First-principles data

| Formula | Symmetry | System | Functional | Remark | Result | experiment |
|---|---|---|---|---|---|---|
| trigonal TiNb2Ru2N5 | P3m1, no. 156 | - | LDA | - | density of electronic states g(E) within roughly 0.2 eV on either side of the Fermi level 0.661 states/eV per atom | - |
| tetragonal VGeW | I4mm, no. 107 | - | SCAN+rVV10 | - | density of electronic states g(E) within roughly 0.2 eV on either side of the Fermi level 0.899 states/eV per atom; Fermi velocity averaged over the Fermi surface 3.755 10⁵ m/s | - |
| Hf2In2N | R-3m | at 4 GPa | PBEsol | - | density of electronic states g(E) within roughly 0.2 eV on either side of the Fermi level 0.369 states/eV per atom | - |
| orthorhombic TiFe2Co2Au | Imm2, no. 44 | - | r²SCAN | doubtful | density of electronic states g(E) within roughly 0.2 eV on either side of the Fermi level 0.545 states/eV per atom; spin polarization near the Fermi level -33.10 %; largest on-site spin moment 2.796 μ_B | - |
| monoclinic CrFe2I6 | C2/m, no. 12 | - | r²SCAN | - | density of electronic states g(E) within roughly 0.2 eV on either side of the Fermi level 0.364 states/eV per atom; spin polarization near the Fermi level 50.20 %; largest on-site spin moment 3.728 μ_B | - |
| trigonal CaLaPd2As2 | P-3m1, no. 164 | - | optB88-vdW | - | density of electronic states g(E) within roughly 0.2 eV on either side of the Fermi level 0.351 states/eV per atom | - |
| tetragonal TiV2Mn3 | P4/mmm, no. 123 | - | PBEsol | - | density of electronic states g(E) within roughly 0.2 eV on either side of the Fermi level 0.596 states/eV per atom; spin polarization near the Fermi level -16.26 %; arithmetic mean of the Voigt and Reuss shear moduli 105.1 GPa; VRH Young's modulus 274.2 GPa; elastic constant C11 460.4 GPa; elastic constant C12 127.2 GPa | - |
| hexagonal HfMoNi6 | P-6m2, no. 187 | - | AM05 | - | density of electronic states g(E) within roughly 0.2 eV on either side of the Fermi level 0.728 states/eV per atom | - |
| rhombohedral Pb3Ge7 | R3m, no. 160 | - | HSE06 | - | density of electronic states g(E) within roughly 0.2 eV on either side of the Fermi level 0.235 states/eV per atom | - |
| orthorhombic Hf2ZrMoSi2 | Fmm2, no. 42 | - | r²SCAN | - | density of electronic states g(E) within roughly 0.2 eV on either side of the Fermi level 0.628 states/eV per atom; direction-averaged ωp 3.605 eV; ⟨ρλ⟩ (orientational average) 15.05 10⁻¹⁶ Ω m² | - |
| hexagonal Au6InSn | P-6m2, no. 187 | - | GAM | doubtful: it relaxed to a cell whose proportions differ from the given one's by over 8% | density of electronic states g(E) within roughly 0.2 eV on either side of the Fermi level 0.317 states/eV per atom | - |
| orthorhombic Mo2CSi | Pmn21, no. 31 | - | vdW-DF3-opt2 | - | density of electronic states g(E) within roughly 0.2 eV on either side of the Fermi level 0.596 states/eV per atom | - |
| monoclinic Zr2P2O | C2/m, no. 12 | -3% (100) biaxial strain | PBEsol | - | density of electronic states g(E) within roughly 0.2 eV on either side of the Fermi level 0.182 states/eV per atom; E_strain 25.49 meV/atom; average in-plane stress (σxx + σyy)/2 (tensile > 0) -7.892 GPa | - |
| rhombohedral MoW2N3 | R32, no. 155 | - | HSE06 | - | density of electronic states g(E) within roughly 0.2 eV on either side of the Fermi level 0.425 states/eV per atom; arithmetic mean of the Voigt and Reuss shear moduli 193.1 GPa; VRH Young's modulus 501.4 GPa; elastic constant C11 707.5 GPa; elastic constant C12 203.7 GPa; elastic constant C13 284.3 GPa | - |
| monoclinic IrSnSe4 | C2/m, no. 12 | - | rVV10 | - | density of electronic states g(E) within roughly 0.2 eV on either side of the Fermi level 0.679 states/eV per atom; arithmetic mean of the Voigt and Reuss shear moduli 15.50 GPa; VRH Young's modulus 41.79 GPa; VRH Poisson's ratio 0.348 | - |
| CuO | P42/mmc | - | r²SCAN | - | density of electronic states g(E) within roughly 0.2 eV on either side of the Fermi level 0.552 states/eV per atom; Fermi velocity averaged over the Fermi surface 2.968 10⁵ m/s; arithmetic mean of the Voigt and Reuss shear moduli 22.39 GPa; VRH Young's modulus 64.24 GPa; elastic constant C11 223.9 GPa; elastic constant C12 86.41 GPa | CuO (C2/c): shear modulus 47 GPa (polycrystal, measured elastic data extrapolated to full density), Young's modulus 125 GPa (polycrystal, measured elastic data extrapolated to full density) |
| tetragonal ZrMo2N | P4/nmm, no. 129 | - | LDA | - | density of electronic states g(E) within roughly 0.2 eV on either side of the Fermi level 0.544 states/eV per atom | - |
| tetragonal MoCo | P4/mmm, no. 123 | - | optB88-vdW | - | density of electronic states g(E) within roughly 0.2 eV on either side of the Fermi level 0.673 states/eV per atom; Fermi velocity averaged over the Fermi surface 5.181 10⁵ m/s | - |
| tetragonal TiPd2Sn | P4/mmm, no. 123 | - | PBEsol | - | density of electronic states g(E) within roughly 0.2 eV on either side of the Fermi level 0.354 states/eV per atom; Fermi velocity averaged over the Fermi surface 5.084 10⁵ m/s; arithmetic mean of the Voigt and Reuss shear moduli 36.87 GPa; VRH Young's modulus 102.0 GPa; elastic constant C11 185.5 GPa; elastic constant C12 151.7 GPa | - |
| rhombohedral Ta2B | R3m, no. 160 | using the Zr2B cell parameters | LDA | - | density of electronic states g(E) within roughly 0.2 eV on either side of the Fermi level 0.914 states/eV per atom | - |
| cubic PtPdAl2 | Fm-3m, no. 225 | - | vdW-DF-cx | - | density of electronic states g(E) within roughly 0.2 eV on either side of the Fermi level 0.322 states/eV per atom; Fermi velocity averaged over the Fermi surface 9.964 10⁵ m/s | - |
| tetragonal ordered Hf0.5Ti1.5MoPt | I4mm, no. 107 | +2.4% (110) biaxial strain | LDA | - | density of electronic states g(E) within roughly 0.2 eV on either side of the Fermi level 0.657 states/eV per atom | - |
| V2H | C222 | on the lattice of Ta2H | SOGGA | - | density of electronic states g(E) within roughly 0.2 eV on either side of the Fermi level 0.904 states/eV per atom; Fermi velocity averaged over the Fermi surface 2.461 10⁵ m/s; direction-averaged ωp 3.810 eV; ⟨ρλ⟩ (orientational average) 10.13 10⁻¹⁶ Ω m² | - |
| orthorhombic TiIrAl4 | Cmmm, no. 65 | - | r²SCAN | - | density of electronic states g(E) within roughly 0.2 eV on either side of the Fermi level 0.611 states/eV per atom | - |
| CuGaSn | F-43m | on the lattice of NiGaSn | r²SCAN | - | density of electronic states g(E) within roughly 0.2 eV on either side of the Fermi level 0.294 states/eV per atom; Fermi velocity averaged over the Fermi surface 11.83 10⁵ m/s | - |
| orthorhombic Ru3Ir | Pmm2, no. 25 | using the Ru3Ni cell parameters | BLYP | - | density of electronic states g(E) within roughly 0.2 eV on either side of the Fermi level 0.844 states/eV per atom; Fermi velocity averaged over the Fermi surface 5.681 10⁵ m/s | - |
| Mo2GaC MAX phase | P63/mmc, no. 194 | - | PBEsol | - | density of electronic states g(E) within roughly 0.2 eV on either side of the Fermi level 0.558 states/eV per atom | - |
| orthorhombic Y2PtAu | Amm2, no. 38 | - | BEEF-vdW | - | density of electronic states g(E) within roughly 0.2 eV on either side of the Fermi level 0.656 states/eV per atom; Fermi velocity averaged over the Fermi surface 4.298 10⁵ m/s | - |
| rhombohedral Ta2ZnC | R-3m, no. 166 | - | r²SCAN | - | density of electronic states g(E) within roughly 0.2 eV on either side of the Fermi level 0.246 states/eV per atom; Fermi velocity averaged over the Fermi surface 4.053 10⁵ m/s; direction-averaged ωp 2.965 eV; intraband plasma frequency ωp (E ∥ ab) 2.791 eV; ωp ∥ c 3.285 eV; ⟨ρλ⟩ (orientational average) 30.54 10⁻¹⁶ Ω m² | - |
| tetragonal Mo2Si | I4/mcm, no. 140 | sheared by +3.6% between the [100] and [001] axes | r²SCAN | - | density of electronic states g(E) within roughly 0.2 eV on either side of the Fermi level 0.734 states/eV per atom; E_strain 8.612 meV/atom; stress in shear 5.324 GPa | - |
| tetragonal MgTaCo2 | P4/mmm, no. 123 | +0.8% (001) biaxial strain | PBEsol | - | density of electronic states g(E) within roughly 0.2 eV on either side of the Fermi level 0.820 states/eV per atom; Fermi velocity averaged over the Fermi surface 2.670 10⁵ m/s; spin polarization near the Fermi level 19.60 %; largest on-site spin moment 0.247 μ_B; E_strain 1.754 meV/atom; average in-plane stress (σxx + σyy)/2 (tensile > 0) 2.178 GPa | - |
| rhombohedral SrAl | R-3m, no. 166 | - | HSE06 | - | density of electronic states g(E) within roughly 0.2 eV on either side of the Fermi level 0.396 states/eV per atom; Fermi velocity averaged over the Fermi surface 4.046 10⁵ m/s | - |